Simulation summary

Formula & Symmetry & System & observed & Theory & Static dielectric constant \\
\hline
4H-stannic sulfide & - & - & SnS2 (P-3m1): static permittivity 17.8 (in the basal plane) & PBE+D3(BJ) & 15.0 \\
ordered Hf$_{0.5}$Zr$_{0.5}$O$_2$ & Pc, no. 7 & biaxially strained by -0.5% in the (010) plane & Hf0.5Zr0.5O2 (orthorhombic Pca2_1 (ferroelectric), Pca21): static permittivity 32 (film, 10 nm, 300 K, capacitance-electric field measurement) & PBEsol & 19.2 \\